Ta₆C₂N (space group P-31m, #162), partner: Cu(111); DFT (r2SCAN); work of adhesion to Cu(111) by r2SCAN 4.00 J/m²
P63/mmc Ti(10-11) on P63mc InN(10-10); r2SCAN+rVV10; shortest distance across 1.89 Å; interface dipole -0.377 eV
tetragonal SnF₄(001) covered by fcc Au(100), coincidence cell 2; r2SCAN+rVV10 (remark: this method failed a lab check: work of separation); work of separation 0.369 J/m²
Mo0.5W0.5Te2 on WS2; r2SCAN+rVV10; binding energy 17.5 meV/Å²; spacing 3.68 Å; interface dipole -0.0519 eV
C2/m Lu2Si2O7(010) on I4/mmm Ca4As2O(103); r2SCAN+rVV10 with HSE06 band edges; valence offset (film less substrate) -3.51 eV; conduction offset (film less substrate) 1.35 eV
orthorhombic CaHfO₃ (space group Pnma, #62); hybrid DFT (HSE06); calculated least direct gap 6.15 eV; calculated band gap with spin-orbit coupling 6.09 eV
tetragonal Rb₂CaH₄(001) covered by cubic SnTe(100); r2SCAN+rVV10; work of separation 0.357 J/m²; shortest distance across 2.91 Å; interface dipole 1.84 eV
η-Mn₃N₂; r2SCAN+rVV10; largest atomic moment 3.36 μB; magnetisation 0.00 T; size of the spin polarisation at Fermi level 0.00 %; lead of parallel spins over the best other order -258 meV per magnetic atom; vs observed: ordered moment 3.4 μB (for Mn, 11 K, neutron powder diffraction)
tetragonal Mo₅Ge₃(110) covered by fcc Cu(110); r2SCAN+rVV10; work of separation 3.75 J/m²; shortest distance across 2.35 Å; contact potential 0.00860 eV
In₀.₃₇₅Ga₀.₆₂₅As₀.₈₁₂₅Sb₀.₁₈₇₅/Al₀.₃₁₂₅Ga₀.₆₈₇₅As₀.₅Sb₀.₅ heterojunction, coherently strained to (001)-oriented InP; HSE06+SOC; electron barrier from the first layer into the second 0.680 eV; hole barrier from the first layer into the second -0.0338 eV; calculated first layer's gap 0.505 eV; calculated second layer's gap 1.15 eV
Ti2SnO (space group P63/mmc); DFT (r2SCAN) (remark: the crystal is unstable); energy given off on taking up solid Al 4.49 eV per Al atom
V(110)/La₂SiO₅(−101); r2SCAN+rVV10; spacing 1.49 Å
TiAl(101)/polar orthorhombic hafnia-type HfO₂(100); r2SCAN+rVV10 with HSE06 band edges; electron barrier 1.62 eV
tetragonal CuGaS₂(110) on an orthorhombic Y₃TaO₇(100) substrate; r2SCAN+rVV10 with HSE06 band edges; valence offset (film less substrate) 1.56 eV; conduction offset (film less substrate) -1.32 eV
Fm-3m CaO(100) on F-43m GaAs(110); r2SCAN+rVV10 with HSE06 band edges; valence offset (film less substrate) -1.77 eV; conduction offset (film less substrate) 2.24 eV
cubic CeO₂(111) covered by orthorhombic Ca₂SnO₄(010); r2SCAN+rVV10; work of separation 1.52 J/m²; shortest distance across 2.07 Å; interface dipole 0.853 eV
interface between amorphous Al₀.₅Si₀.₅O₁.₂₇N₀.₃₂ and 4H-SiC; r2SCAN with hybrid band edges (remark: a learned potential made the glass); hole barrier 2.06 eV
cubic Si(111) on a trigonal Tm₂O₂S(0001) substrate; r2SCAN+rVV10 with HSE06 band edges (remark: 4f levels left out); valence offset (film less substrate) 3.10 eV; conduction offset (film less substrate) 0.0840 eV
β-Al0.5Ga1.5O3/β-Al1.5Ga0.5O3 on β-Al0.5Ga1.5O3(010); a dielectric-dependent hybrid+SOC (remark: this method failed a lab check: barrier for holes); hole barrier from the first layer into the second 0.192 eV
orthorhombic SrHfO₃(001) on a cubic CdTe(110) substrate; r2SCAN+rVV10 with HSE06 band edges; valence offset (film less substrate) -2.44 eV; conduction offset (film less substrate) 2.01 eV
film of tetragonal W₅Si₃(100) on 4H SiC(10-10); r2SCAN+rVV10 with HSE06 band edges (remark: this method failed a lab check: a barrier's change between two metals on one substrate); electron barrier 1.54 eV; hole barrier 1.61 eV
Fm-3m Ar(100) on P4/mbm RbAlF4(001); r2SCAN+rVV10; work of separation 0.0632 J/m²; shortest distance across 3.88 Å; interface dipole -0.0160 eV
tetragonal NbPd₃(001) covered by cubic VN(100); r2SCAN+rVV10; work of separation 3.01 J/m²; shortest distance across 2.08 Å; contact potential -1.03 eV
rock-salt KF(100) on a monoclinic YTaO₄(001) substrate; r2SCAN+rVV10 with HSE06 band edges; valence offset (film less substrate) -1.88 eV; conduction offset (film less substrate) 0.891 eV
Hf₂BSb (space group P6₃/mmc, #194); DFT (r2SCAN); formation energy -0.71 eV/atom
alpha-PbO2-type SnO₂; DFT (r2SCAN); shear modulus 91 GPa; Young's modulus 238 GPa; vs observed: SnO2 (P42/mnm): shear modulus 98 GPa (polycrystal, ultrasonic), Young's modulus 262 GPa (single crystal, Voigt-Reuss-Hill average of ultrasonic elastic constants)
bcc Mo(100) covered by cubic LaS(100); r2SCAN+rVV10; work of separation 2.17 J/m²; shortest distance across 2.53 Å; contact potential -2.06 eV
rock-salt LiI(100) on a half-Heusler ZrCoBi(110) substrate; r2SCAN+rVV10 with HSE06 band edges; valence offset (film less substrate) -3.01 eV; conduction offset (film less substrate) 0.656 eV
film of tetragonal NbP(103) on cubic CaS(100), coincidence cell 2; r2SCAN+rVV10 with HSE06 band edges (remark: this method failed a lab check: a barrier's change between two metals on one substrate); electron barrier 1.70 eV; hole barrier 1.69 eV
InSe(0001) [P6₃/mmc] covered by hexagonal PbI₂(0001) [4H polytype], coincidence cell 2; r2SCAN+rVV10; work of separation 0.171 J/m²; shortest distance across 3.69 Å; interface dipole -0.0621 eV
Sr2Cd2SbAsF2 (space group R3m); r2SCAN+rVV10; net magnetic moment 0.00 μB/atom
tetragonal K₂HgO₂(110) covered by trigonal MgI₂(0001); r2SCAN+rVV10; work of separation 0.213 J/m²; shortest distance across 3.58 Å; interface dipole 0.0998 eV